rhombohedral HgU₂O₇ (space group R3m, no. 160)
functional: hybrid DFT (HSE06)
calculated band gap: 3.13 eV

hexagonal CsZnP (space group P6̄m2, no. 187)
functional: hybrid DFT (HSE06)
calculated band gap: 1.51 eV

orthorhombic BiCl₃ (space group Pnnm, no. 58)
functional: hybrid DFT (HSE06)
calculated band gap: 3.75 eV

RbTlH2S2 (space group Pm)
functional: DD-r2SCANH with spin-orbit coupling
calculated band gap: 2.75 eV

P4S5 (space group P21/m)
functional: hybrid DFT (HSE06)
calculated band gap: 3.17 eV

orthorhombic Al₂SnO₅ (space group Cmcm, no. 63)
functional: DFT (r2SCAN)
calculated band gap: 4.05 eV

rhombohedral ScGeO₂N (space group R3m, no. 160)
functional: r2SCAN+rVV10
calculated band gap: 2.65 eV

antifluorite Na₂Te, start: r²SCAN
functional: GW (G0W0@r2SCAN)
calculated band gap: 4.01 eV

CdGeS3 (space group I-42d)
functional: DFT (r2SCAN)
calculated band gap: 2.45 eV

CsRh3PbS2 (space group R-3m)
functional: DFT (r2SCAN)
calculated band gap: 0.00 eV

orthorhombic TlAgHfTe₃ (space group Cmcm, no. 63)
functional: hybrid DFT (HSE06)
calculated band gap: 0.56 eV

trigonal SrMgZnP₂ (space group P3m1, no. 156)
functional: hybrid DFT (HSE06)
calculated band gap: 1.82 eV

monoclinic Zn(NH₃)CN₂ (space group P2₁/c, no. 14)
functional: G0W0 with spin-orbit coupling
calculated band gap: 5.55 eV

trigonal PbNb₂O₆ (space group P3̄1m, no. 162)
functional: r2SCAN+rVV10
calculated band gap: 2.40 eV

Zr3Te2 (space group I4/mmm)
functional: r2SCAN+D4
calculated band gap: 0.00 eV

RbB2F7 (space group C2)
functional: hybrid DFT (HSE06)
calculated band gap: 10.34 eV

rhombohedral AuScO₂ (space group R3̄m, no. 166), start: HSE06
functional: G0W0@HSE06 with spin-orbit coupling
calculated band gap: 3.33 eV

monoclinic Cs₃VO(CO₃)(O₂)₂ (space group Cm, no. 8)
functional: hybrid DFT (HSE06)
calculated band gap: 4.08 eV

tetragonal Cs₃Na₂H₅ (space group I4/mmm, no. 139)
functional: hybrid DFT (HSE06)
calculated band gap: 3.56 eV

hexagonal KGeAs (space group P6₃mc, no. 186)
functional: hybrid DFT (HSE06)
calculated band gap: 0.92 eV

monoclinic CrPS₄ (space group C2/m, no. 12)
functional: r2SCAN+rVV10
calculated band gap: 1.34 eV
experiment: optical gap 1.4 eV (optical absorption edge)

spinel HgAl₂S₄
functional: hybrid DFT (HSE06)
calculated band gap: 2.38 eV

Li2CeN2 (space group P-3m1)
functional: r2SCAN+rVV10
calculated band gap: 1.44 eV

hexagonal Na₂LiSb (space group P6₃/mmc, no. 194)
functional: DFT (PBE)
calculated band gap: 0.69 eV